Calculated properties

antifluorite disodium selenide by rSCAN → mean atomic volume 26 Å³ per atom [observed: volume 26.31 Å³/atom (diffraction)]
MgZn₂O₃ (I4̄m2), (100)-plane biaxial strain: -1% by LDA → mean atomic volume 11 Å³ per atom